- Na₂CdGeO₄ (Pc), point defect Hᵢ: the study of a defect in DD-RSH-CAM (with r²SCAN's lattice and size correction) depth of the hydrogen interstitial donor level below the conduction band edge, from DD-RSH-CAM 0.79 eV, DD-RSH-CAM acceptor ionisation energy of the defect, measured from the valence band edge 5.37 eV, distance of the deepest charge transition level from the closer band edge, calculated with DD-RSH-CAM 0.79 eV, H⁺ interstitial formation energy for EF at the top of the valence band (DD-RSH-CAM, chemical potential set by H₂ gas) -3.47 eV
- LiCa₂InAs₂Te (C2/m): r²SCAN+rVV10 total magnetic moment per atom 0.00 Bohr magnetons per atom
- wurtzite-derived β-copper(I) gallium oxide, spin polarisation off: HSE06+D3 volume 11.6 Å3/atom [measured: CuGaO2 (Pna21): volume 11.90 Å³/atom (293 K, diffraction)]
- W₃TeSe₅ (R3m): r²SCAN+rVV10 formation energy per atom -0.51 eV atom⁻¹
- LiSc12(NH)(NH2)5F30 (P1): DFT (r2SCAN) formation energy per atom -3.09 eV atom⁻¹
- ordered Ga₀.₂₅Al₀.₇₅GeAsO₆ (110) surface (Pmm2): r²SCAN+rVV10 electron affinity at the semilocal level 6.07 eV, ionisation energy I at the semilocal level 8.61 eV
- VRu₂Ir (Cmcm): DFT (r2SCAN) formation energy per atom -0.30 eV atom⁻¹
- HgBrCl (Pnma), point defect V_Hg×, Hg-rich chemical potentials: r²SCAN+rVV10 formation energy 2.39 eV
- icosahedral boron arsenide (B₆As), point defect Hᵢ: r²SCAN+rVV10, against HSE06's band edges donor ionization energy ΔED from the conduction band edge 0.64 eV, acceptor energy level EA measured from the top of the valence band 2.76 eV, depth of the defect's deepest level from the nearer band edge 0.64 eV, defect formation energy of interstitial hydrogen in the +1 charge state for EF at the top of the valence band 0.14 eV
- KZn₈GaAl₁₀S₂₄ (P1): hybrid DFT (HSE06) total magnetic moment per atom 0.00 Bohr magnetons per atom
- ThCo₂AsN (Cmcm): DFT (r2SCAN) volume 14.5 Å3/atom
- strontium silicofluoride (SrSiF₆) (R3̄): DFT (r2SCAN) total magnetic moment per atom 0.00 Bohr magnetons per atom
- Nd₇Ni₆In₂Sn (001) surface (Amm2): DFT (r2SCAN) surface energy per unit area 0.76 J/m^2
- Hf₂GaC (P6₃/mmc): DFT (PBEsol) total magnetic moment per atom 0.00 Bohr magnetons per atom
- HgZn₆Ge₇F₄₂ (R3̄): DFT (r2SCAN) formation energy per atom -2.59 eV atom⁻¹
- ordered Cd₀.₄Zn₀.₆Se₀.₆S₀.₄ (Cmc2₁): DFT (r2SCAN) volume 23.7 Å3/atom
- OsRh₂Ir₃ (Cmmm): DFT (r2SCAN) modulus of rigidity 221 GPa, modulus of elasticity 548 GPa
- CaCu3Ti4O12 (Im-3): DFT (r2SCAN) volume 10.1 Å3/atom [measured: volume 10.15 Å³/atom (diffraction)]
- LiBaAl₃N₄ (P4₂/m), gap: HSE06, wavelength: 589, thickness: 500: DFT (r2SCAN) computed Kane energy at the minimum direct band gap 0.13 eV
- Be₂B₅C₅ (P2₁/m): DFT (r2SCAN) density ρ 2.26 g/cm³, signed distance to the hull of all other phases (positive above) 131 meV per atom, E_coh per atom 6.40 eV atom⁻¹, DOS at EF 0.19 per eV per atom
- CaYO2 (R-3m): DFT (r2SCAN) modulus of rigidity 32 GPa, modulus of elasticity 85 GPa
- Ag2Ga2Te3Se (C2): r²SCAN+rVV10 formation energy per atom -0.35 eV atom⁻¹
- Ca₅Al₂ (Ibam): DFT (r2SCAN) density ρ 1.89 g/cm³, signed distance to the hull of all other phases (positive above) 24 meV per atom, E_coh per atom 2.68 eV atom⁻¹, DOS at EF 0.34 per eV per atom
- CuHg2PCl2 (I-42d): hybrid DFT (HSE06) total magnetic moment per atom 0.00 Bohr magnetons per atom